[DFT-PBEsol] tetragonal ordered Nb₀.₅Ta₀.₅W [P4mm, tetragonal]: crystal density = 16.13 g cm⁻³, average nearest-neighbor distance = 2.759 Å, cell length a = 3.194 Å, c = 6.473 Å, mean Ta-site bond distance (CN = 8) = 2.800 Å
[DFT-PBEsol] monoclinic Ga₂SrAs₂ [P2₁/c, monoclinic]: volume = 23.6 Å³ per atom
[DFT (r2SCAN)] tetragonal NbN [I4₁md, tetragonal]: G_VRH = 244.9 GPa, Hill-averaged Young's modulus = 589.4 GPa, elastic stiffness constant C11 = 726.5 GPa, elastic stiffness constant C12 = 151.2 GPa, elastic stiffness constant C13 = 145.9 GPa [experimental value: NbN (hexagonal epsilon-NbN, P63/mmc): shear modulus 200.5 GPa (ceramic, 300 K, ultrasonic interferometry); NbN (ε, hexagonal, P63/mmc): Young's modulus 480 GPa]
[PET-OMat-S (machine-learned potential)] MgOsO3 [R-3]: bulk modulus B = 175 GPa
[DFT (r2SCAN)] monoclinic Sn₂Ni₃Sb₂ [C2/m, monoclinic]: crystal density = 8.605 g cm⁻³, average nearest-neighbor distance = 2.567 Å, cell length a = 12.21 Å, lattice parameter b = 4.056 Å, c = 5.236 Å, conventional unit cell angle β = 102.1 deg
[PBE+U] Li4NiF7 [Pmn21]: cell length a = 5.890 Å, lattice parameter b = 5.872 Å, c = 8.312 Å
[PBE+D3(BJ)] hexagonal ReTaW₂S₈ [P6̄m2, hexagonal]: electronic density of states near the Fermi level (within about 0.4 eV) = 0.368 states/eV per atom, spin polarisation near the Fermi level = 11.95 %
[DFT-PBE] beta-Ti, at a pressure of 2 GPa: volume = 16.9 Å³ per atom [experimental value: Ti (Im-3m) at ambient pressure: volume 17.68 Å³/atom (298 K, diffraction)]
[DFT (LDA)] Mg2PbBiBr3 [P4/mmm]: electronic density of states near the Fermi level (within about 0.2 eV) = 0.146 states/eV per atom
[DFT-PBE] In2Ga3AlN6 [Pm], +0.75% biaxial strain in the (001) plane: cell length a = 5.776 Å, lattice parameter b = 3.336 Å, c = 8.163 Å, crystal density = 5.805 g cm⁻³, average nearest-neighbor distance = 1.982 Å, shortest In nearest-neighbour distance = 2.111 Å
[r2SCAN+D3(BJ)] monoclinic ordered SbInSe₁.₅Te₁.₅ [Pm, monoclinic]: electronic density of states near the Fermi level (within about 0.4 eV) = 0.178 states/eV per atom
[DFT-PBEsol] tetragonal Co₂HfSi [P4/mmm, tetragonal], uniaxially strained by +1% along [110]: volume = 12.5 Å³ per atom
[HSE06@PBE] orthorhombic NbKO₃ [Amm2, orthorhombic]: calculated VBM–CBM gap = 4.02 eV
[PET-OMat-S (machine-learned potential)] monoclinic PbSi₅ [C2/m, monoclinic], under biaxial strain of +1% in the (010) plane: volume = 23.6 Å³ per atom
[DFT-PBEsol] hexagonal MgNaP [P6₃mc, hexagonal]: crystal density = 1.765 g cm⁻³, average nearest-neighbor distance = 2.641 Å, cell length a = 4.283 Å, c = 9.268 Å, mean Mg-site bond distance (CN = 3) = 2.501 Å
[DFT-PBEsol] monoclinic ordered Sn₀.₅Si₀.₅O₂ [P2, monoclinic], under biaxial strain of -0.8% in the (100) plane: maximum first-shell bond length around silicon = 1.661 Å, lattice strain Δd/d_0 of the (100) planes = 0.524 %
[rev-vdW-DF2] Ga3N2Sb [P3m1], +2.25% biaxial strain in the (0001) plane, other dimensions held (remark: doubtful: the k-mesh, or the interpolation on it, may be too coarse): electronic density of states near the Fermi level (within about 0.2 eV) = 0.191 states/eV per atom
[DFT-PBE] trigonal Ge₅Si₂C [P3m1, trigonal], uniaxially strained by +3% along [112̄0]: electronic density of states near the Fermi level (within about 0.2 eV) = 0.076 states/eV per atom
[PW91] trigonal AgNaCl₂ [P3̄m1, trigonal] (remark: doubtful): hole effective mass m_h* harmonically averaged over directions = 1.466 m_0
[r2SCAN+D3(BJ)] tetragonal AlGa₂PAs₂ [I4̄m2, tetragonal], (100) biaxial strain, ε_∥ = -3.6%, ε_⊥ = 0: average electron effective mass = 0.34 m_0
[DFT-PBEsol] rhombohedral In₃YO₆ [R3, rhombohedral] (remark: doubtful): hole effective mass m_h* harmonically averaged over directions = 3.284 m_0
[r2SCAN+D3(BJ)] α-ThSi2-type LaSi₂ [I4₁/amd, tetragonal], +4.5% shear, axes [110] and [001]: electronic density of states near the Fermi level (within about 0.2 eV) = 0.430 states/eV per atom
[SevenNet-0 (machine-learned potential)] rhombohedral NbZrPb₂O₆ [R3m, rhombohedral]: lowest zone-center optical phonon frequency (negative if imaginary) = -50.76 1/cm
[DFT-PBE] TlNbSn2 [P63mc]: electronic density of states near the Fermi level (within about 0.2 eV) = 0.569 states/eV per atom
[DFT-PBE] beta-Ge₃N₄, initial structure: P63/m (remark: doubtful): enthalpy of formation = -0.04 eV per atom [experimental value: Ge3N4 (phase not stated): formation enthalpy -15.1 kcal/mol (298 K)]
[PET-OMat-S (machine-learned potential)] Ag5PdSn2 [Pmm2]: bulk modulus B = 80 GPa
[DFT-PBE] trigonal ordered Mg₀.₅Zn₀.₅Te [P3m1, trigonal] (remark: without LO-TO splitting): ω_max(Γ) = 251 1/cm
[vdW-DF2] rhombohedral ordered Mg₀.₄Zn₀.₆O [R3m, rhombohedral], at a pressure of 6 GPa: volume = 12.3 Å³ per atom
[DFT-PBE] orthorhombic Zr₂LaNaO₆ [Pmm2, orthorhombic], at a pressure of 6 GPa: cell length a = 4.061 Å, lattice parameter b = 8.245 Å, c = 4.110 Å, crystal density = 5.314 g cm⁻³, average nearest-neighbor distance = 2.129 Å, shortest La nearest-neighbour distance = 2.501 Å
[LDA+U] YAu2 [P6/mmm], at 3 GPa: electronic density of states near the Fermi level (within about 0.2 eV) = 0.675 states/eV per atom
[DFT-PBEsol] altaite (PbTe), uniaxially strained by +2.4% along [001], zero transverse strain: average nearest-neighbor distance = 3.217 Å, shortest Pb nearest-neighbour distance = 3.217 Å, maximum first-shell bond length around lead = 3.295 Å
[PBE+U] monoclinic Fe₇V₂Sr₄O₁₇ [C2, monoclinic]: cell length a = 10.82 Å, lattice parameter b = 6.184 Å, c = 11.82 Å, conventional unit cell angle β = 98.70 deg